| compound | symmetry | case | method | remark | result | experiment |
|---|---|---|---|---|---|---|
| TiIrCuIn | F-43m, cubic | - | DFT-HSE06 | doubtful: it includes the strain energy of another functional's geometry | ΔH_f -0.46 eV/atom | - |
| RuCoPtPd | Pmmm | on the lattice of FeCoPtPd | DFT-PBEsol | - | orbital contribution to the magnetic moment of the most magnetic element 0.036 Bohr magnetons | - |
| Zr2W2N3 | C2/m | - | PET-OMat-S (machine-learned potential) | - | cell volume per atom 12.5 Å³ per atom | - |
| ZrNiAuSi2 | I-4m2, tetragonal | in the ZrNiCuSi2 lattice | DFT-HSE06 | - | incompressibility 253 GPa | - |
| TiNiAl | P63/mmc, hexagonal | in the TiPdAl lattice | DFT-PBEsol | - | Θ_D (elastic) 367.4 K | - |
| InMnGaF6 | P312, trigonal | - | PBEsol+DMFT | - | calculated E_g 3.54 eV | - |
| HfAu4Ag | C2/m, monoclinic | - | DFT-r2SCAN | doubtful: it relaxed to a cell whose proportions differ from the given one's by over 8% | near-Fermi-level density of states (DOS, window half-width ≈ 0.2 eV) 0.414 states/eV per atom | - |
| KAuCdS2 | P2/c | +1% uniaxial strain along [100], other dimensions held | DFT-r2SCAN | - | hole eff. mass (directional harmonic avg.) 0.967 m₀; strain energy per atom 0.171 meV atom⁻¹; uniaxial stress (tension positive) 0.357 GPa | - |
| SnSiO4 | F-43m | - | DFT-PBEsol | - | cell volume per atom 22.4 Å³ per atom | - |
| ordered Ba0.5Ca1.5Rh3Cu | R3m, rhombohedral | uniaxial strain ε = -3.6% along [0001] | r2SCAN+SOC | - | calculated E_g 0.00 eV | - |
| TlCoF6 | R-3 | - | DFT-r2SCAN | doubtful: the average over energy may be far from the value at the Fermi level itself, and can even change the other way | near-Fermi-level density of states (DOS, window half-width ≈ 0.2 eV) 0.586 states/eV per atom | - |
| AgBiTe | C2/c, monoclinic | - | DFT-HSE06 | - | ΔH_f -0.07 eV/atom | - |
| TaMoAsP | Imm2, orthorhombic | - | optPBE-vdW | - | near-Fermi-level density of states (DOS, window half-width ≈ 0.2 eV) 0.406 states/eV per atom; average band velocity magnitude at E_F 4.521 10⁵ m/s | - |
| Lu2S2Te | P-3m1 | - | PET-OMat-S (machine-learned potential) | - | Hill shear modulus 21.89 GPa; Hill Young's modulus E_H 59.20 GPa; c11 93.21 GPa; c12 58.67 GPa; c13 51.93 GPa; c33 89.48 GPa | - |
| BaSrAu3Ge4As | Pmm2 | - | SevenNet-0 (machine-learned potential) | without LO-TO splitting | maximum zone-center phonon frequency (no LO-TO splitting) 167 1/cm | - |
| C8H8N2O2 | C2/c, monoclinic | 3 GPa | rVV10 | - | cell volume per atom 8.0 Å³ per atom | C8H8N2O2 (C2/c) at ambient pressure: volume = 9.38 Å³/atom (133 K, diffraction) |